Formula  Space group  Case  Theory  Remark  Result  measured
half-Heusler RhScTe  -  -  r2SCAN  -  formation energy -1.21 eV per atom  -
AuNaRb3ICl2  Pm, monoclinic  -  PBEsol+D3  -  calculated band gap 2.96 eV  -
SnCa6O8  Fm-3m, cubic  keeping the Cd6SnO8 lattice  LC-ωPBE  -  calculated band gap 10.50 eV  -
Pb5CdS6  P-3m1  -  PBEsol  -  volume 24.6 Å³ per atom  -
Pt5YTe  P4/mmm, tetragonal  -  vdW-DF3-opt2  -  formation energy -0.58 eV per atom  -
In2RhAu  P4/mmm, tetragonal  -  r2SCAN  -  resistivity times mean free path, ρλ (in the basal plane) 9.810 10⁻¹⁶ Ω m²; resistivity times mean free path, ρλ (along c) 11.90 10⁻¹⁶ Ω m²  -
Ta2Nb3W  Cm  -  PBEsol  -  bulk modulus 208 GPa  -
PdTi3  I4/mmm, tetragonal  -  r2SCAN  -  mean Fermi velocity 1.972 10⁵ m/s; Drude plasma energy (mean over directions) 3.989 eV; Drude plasma energy (in the basal plane) 4.522 eV; Drude plasma energy (along c) 2.617 eV; resistivity times mean free path, ρλ (mean over directions) 10.30 10⁻¹⁶ Ω m²; resistivity times mean free path, ρλ (in the basal plane) 8.488 10⁻¹⁶ Ω m²  -
Pb2MgSnTe4  P2/m  -  HLE17  -  calculated smallest direct gap 1.036 eV  -
Cd4S3Te  Pm, monoclinic  -  TM  -  electron effective mass 0.12 electron masses  -
PdPt2Sc  P4/mmm, tetragonal  -  LDA  -  density of states within about 0.4 eV of the Fermi level 0.704 states/eV per atom  -
LiIO3  P63, hexagonal  -  vdW-DF3-opt2  -  volume 12.9 Å³ per atom  volume 13.44 Å³/atom (diffraction)
Pt5Zn  C2/m, monoclinic  -  PBEsol  -  volume 14.7 Å³ per atom  -
TeSe3O12  P2, monoclinic  applied [001]–[010] shear of +3%  HSE06  -  calculated band gap 2.81 eV  -
FePd2Rh  I-4m2  at 4 GPa  PBEsol  -  magnetic moment 0.92 μB per atom  -
SrBa5Te2Se4  C2/m, monoclinic  -  r2SCAN  without LO-TO splitting  highest zone-center phonon 152 cm⁻¹  -
GaAl2Zn3Ir6  Immm, orthorhombic  -  MS-B86bl  -  formation energy -0.50 eV per atom  -
Pd4CuAl3  P4/mmm  -  PBEsol  -  phonon-limited resistivity at 300 K 8.2 μΩ cm  -
TaNb3V4Al4  Pmm2  -0.5% biaxial strain in the (001) plane  r2SCAN  -  lowest optical phonon at the zone centre (negative if imaginary) 96.68 cm⁻¹  -
IrNi  P4/mmm  -  r2SCAN+SOC  -  density of states within about 0.2 eV of the Fermi level 1.042 states/eV per atom  -
FeAs2  Pnnm, orthorhombic  -  PBEsol  -  elastic Debye temperature 534.6 K  Debye temperature 510 K (single crystal, calorimetric, specific heat)
NiScLiSi  F-43m, cubic  under biaxial strain of +2.4% in the (001) plane, other dimensions fixed  Hartree-Fock  -  lowest optical phonon at the zone centre (negative if imaginary) 154.3 cm⁻¹  -
Zn4HfTi3  P4/mmm, tetragonal  -  r2SCAN  -  volume 15.8 Å³ per atom  -
HfNb  Cmmm  -  PBEsol  -  transverse speed of sound in a polycrystal 1.741 km/s; elastic Debye temperature 218.8 K  -